[DFT (PBEsol)] MgZnO2 (R-3m), +4.5% biaxial strain in the (0001) plane, other dimensions held: mean nearest-neighbor separation = 2.178 Å, shortest O–X distance (X in the first shell) = 2.172 Å, longest center-to-vertex distance in the O coordination polyhedron = 2.198 Å
[MACE-MPA-0 (machine-learned potential)] Au (Fm-3m), +1.5% biaxial strain in the (110) plane: cell volume per atom = 18.3 Å³ per atom [measured: unstrained Au (Fm-3m): volume = 16.96 Å³/atom (diffraction)]
[PET-OMAD-S (machine-learned potential)] VW3N4 (P-6m2): cell volume per atom = 9.7 Å³ per atom
[DFT (PBEsol)] KNbO2 (P63/mmc): bulk elastic modulus = 153 GPa